First-principles data

Li2NbBiO6 (R-3) | GGA-PBEsol | cell volume per atom 11.2 Å³/atom
TiPdSi2 (Pmc21) | PET-OMAD-S (machine-learned potential) | Hill-averaged shear modulus G_H 45.91 GPa | E_VRH 124.7 GPa
Ga1 P1 Ru2 (100) surface (P2_1), t_film = 14.3 Å | GGA-PBE | ⟨d_NN⟩ 2.343 Å | height difference between the highest and lowest nuclei in the film 13.54 Å | minimum interatomic distance 2.246 Å
elemental ruthenium, film, in (10-10) orientation,, film thickness ~9 Å | GGA-PBE | cell length a 2.721 Å | b-axis lattice constant 4.298 Å | ⟨d_NN⟩ 2.621 Å | z_max − z_min of the atomic positions 7.594 Å
BiSbTe3 (R3m), sheet, 1 layer | LDA+SOC (remark: doubtful: the gap is so narrow that the bands may be inverted) | CBM effective mass 0.09 m_0
barium ditelluride (I4/mcm) | PBE+D3 | theoretical largest gap near E_F 0.444 eV | theoretical HOMO-LUMO gap 0.444 eV
S4 Ti1 Zr1 (P2_1/m) | PET-OMat-S (machine-learned potential) | cell volume per atom 19.2 Å³/atom
Bi1 Tl1 (110) surface (F-43m), t_film = 19.4 Å | r²SCAN (remark: doubtful: the cells may differ in a second way, such as a distortion that only some of them made, so their differences needn't come from the stated change) | surface energy per unit area 0.21 J m-2
beta-Y2Si2O7 (C2/m), (110) surface, 16.3 Å film | HSE06@PBE | theoretical electronic band gap 5.89 eV
Al4 S1 Se2 Te1 (P3m1), Cl substituting for Se (site 1 of 2), 1 of 8 replaced | PBE+D3(BJ) (remark: doubtful: the moment doesn't fit the electron count, so bands are partly filled on this k-mesh) | total spin magnetic moment of the cell 0.779 μ_B | maximum site-projected spin moment 0.037 μ_B
Y1 Zn5 (P6/mmm) | GGA-PBE | cell length a 5.318 Å | cell length c 4.203 Å; vs observed: a = 5.185, c = 4.382 Å (diffraction)
Al6 S2 Se1 Te3, atomically thin sheet | LAK (remark: doubtful: it includes the strain energy of another functional's geometry) | ΔE_f -0.59 eV/atom
Hf1 O8 Ti2 Zr1 (Imm2) | GGA-PBEsol | theoretical electronic band gap 2.33 eV
rock-salt magnesium monosulfide | PW91 | theoretical electronic band gap 2.83 eV
hafnium(IV) selenide, I substituting for Se in a sheet, in-plane biaxial strain ε = -0.8%, substitution fraction 1/24 | GGA-PBEsol (remark: doubtful) | vacuum work function 5.03 eV
Au3 Cu1 Sn4 (P2/m) | BLYP | N(E) within ~0.4 eV of E_F 0.348 states/eV per atom